Computed values

| compound | symmetry | system | method | remark | top optical phonon [cm⁻¹] | lab value |
|---|---|---|---|---|---|---|
| CdSe | Fm-3m | +1% biaxial strain in the (001) plane | PET-OMat-S (machine-learned potential) | without LO-TO splitting | 93 | unstrained CdSe (P63mc): zone-centre TO phonon 5.13 THz |
| GaAl5SbAs5 | P3m1 | - | SevenNet-0 (machine-learned potential) | without LO-TO splitting | 332 | - |
| Li5Ag | P-62m | - | DFT-HSE06 | without LO-TO splitting | 361 | - |
| intermetallic ScTa5 | P-62m | - | PET-OMAD-S (machine-learned potential) | without LO-TO splitting | 269 | - |
| 3R-MoS2 | R3m | -1.5% uniaxial strain along [11-20] | GFN1-xTB (tight binding) | doubtful: it relaxed to a cell whose proportions differ from the given one's by over 8%; without LO-TO splitting | 406 | unstrained MoS2 (P63/mmc): highest zone-centre phonon 470 cm⁻¹ (300 K, infrared reflectivity) |
| ramsdellite-type TiO2 | - | at 20 GPa | DFT-HSE06 | without LO-TO splitting | 879 | TiO2 (rutile, P42/mnm) at ambient pressure: highest zone-centre phonon 826 cm⁻¹ (B2g, highest Raman-active mode) |
| tantalum phosphide TaP | I41md | -2.4% uniaxial strain along [110] | SG4 | without LO-TO splitting | 415 | unstrained TaP (I41md): highest zone-centre phonon 411 cm⁻¹ (single crystal, Raman at room temperature) |
| InBiS3 | C2/m | - | PET-OMAD-S+D3(BJ) (machine-learned potential) | without LO-TO splitting | 309 | - |
| In3GaSbAs3 | Amm2 | +2.4% biaxial strain in the (100) plane | SevenNet-0 (machine-learned potential) | without LO-TO splitting | 185 | - |
| Cs2K2Cd4AsP3 | Cm | - | CHGNet 0.3.0 (machine-learned potential) | without LO-TO splitting | 225 | - |
| scandium gallium aluminum nitride ScGaAl2N4 | Cmmm | - | PET-OMat-S (machine-learned potential) | without LO-TO splitting | 725 | - |
| Ruddlesden-Popper Ba2SnO4 | I4/mmm | - | DFT-PBEsol | without LO-TO splitting | 605 | - |
| SnGeSeTe | P21/m | - | r2SCAN+rVV10 | without LO-TO splitting | 206 | - |
| CsAgHfF6 | P312 | - | DFT-r2SCAN | without LO-TO splitting | 577 | - |
| intermetallic VGa3 | I4/mmm | - | HISS | without LO-TO splitting | 269 | - |
| Zr2TiS3H3Br3 | Cm | - | HSE06+D3(BJ) | without LO-TO splitting | 1406 | - |
| Li3H3N2 | Pm | - | DFT-PBEsol | without LO-TO splitting | 3354 | - |
| intermetallic TiTaNb2Mo4 | R-3m | - | PET-MAD-S 1.6 (machine-learned potential) | without LO-TO splitting | 234 | - |
| CsK2RbAu2P2 | Pm | +1% biaxial strain in the (001) plane | DFT-r2SCAN | without LO-TO splitting | 305 | - |
| intermetallic TiRhCu2 | P4/mmm | - | PET-MAD-S 1.6 (machine-learned potential) | without LO-TO splitting | 247 | - |
| LaInSi | P63/mmc | - | PET-OMat-S (machine-learned potential) | without LO-TO splitting | 302 | - |
| tin iron germanide SnFe3Ge2 | P6/mmm | -1.5% uniaxial strain along [11-20], other dimensions held | DFT-r2SCAN | without LO-TO splitting | 316 | - |
| ZnGa3 | P-6m2 | on the lattice of ZnAl3 | PET-OMAD-S (machine-learned potential) | without LO-TO splitting | 182 | - |
| barium aluminum bismuth oxide Ba2AlBiO6 | Fm-3m | - | DFT-r2SCAN | without LO-TO splitting | 684 | - |